Computed values

1. TaMo in Fd3̄m, no. 227: PBEsol+SOC density of states within about 0.2 eV of the Fermi level 0.675 states/eV per atom, mean Fermi velocity 6.937 10⁵ m/s
2. wurtzite magnesium telluride, -1% [112̄0] uniaxial strain: hybrid DFT (HSE06) (remark: without LO-TO splitting) highest zone-center phonon frequency 266 cm⁻¹
3. SrHgF₄ in P4/nmm, no. 129, (2+2) SL: DFT-PBEsol shear modulus (Hill average) 10.30 GPa, Young's modulus (Hill average) 29.70 GPa, Poisson's ratio (Hill average) 0.443
4. WCu₅ in R32, no. 155: hybrid DFT (HSE06) (remark: without LO-TO splitting) highest zone-center phonon frequency 225 cm⁻¹
5. LuGaNb₂O₈ in Cm, no. 8: DFT (r2SCAN) lowest optical phonon at the zone centre (negative if imaginary) 80.18 cm⁻¹, mean electronic relative permittivity 4.203, long-wavelength refractive index (mean over directions) 2.050
6. ZrSnS4 in P3m1, 2 + 2 superlattice: vdW-DF-C09 volume 22 Å³ per atom
7. Mo3Cu2 in I4/mmm: DFT-PBEsol volume 14 Å³ per atom
8. TaGa2Al3 in P-4m2: SevenNet-0 (machine-learned potential) lowest optical phonon at the zone centre (negative if imaginary) 62.13 cm⁻¹
9. SrCaO₂ in I4₁/amd, no. 141, -1.5% [110] uniaxial strain: DFT (r2SCAN) mean transverse strain 0.352 %
10. BaRuAs in P4/nmm, no. 129, at the lattice parameters of BaRuP: AM05 calculated band gap 0.0 eV
11. Rb₂ZrF₄Cl₂ in C2/m, no. 12: DD-RSH-CAM calculated band gap 9.5 eV
12. 2H-molybdenum(IV) telluride in P6₃/mmc, no. 194, [11̄00]–[0001] shear strain: +4.5%: evGW0@PBEsol calculated band gap 1.0 eV [lab value: unstrained MoTe2 (P63/mmc): band gap 1.0 eV (indirect, bulk)]
13. GdCoSi3 in Fmm2: HISS volume 15 Å³ per atom
14. Mo2B in P-31m: PET-MAD-S 1.6 (machine-learned potential) volume 13 Å³ per atom [lab value: Mo2B (I4/mcm): volume 12.15 Å³/atom (diffraction)]
15. MnNi₃S₄ in P4̄3m, no. 215: DFT-PBEsol formation energy -0.6 eV per atom
16. Ga₄N₂AsSb in Pmm2, no. 25: r2SCAN+rVV10 volume 18 Å³ per atom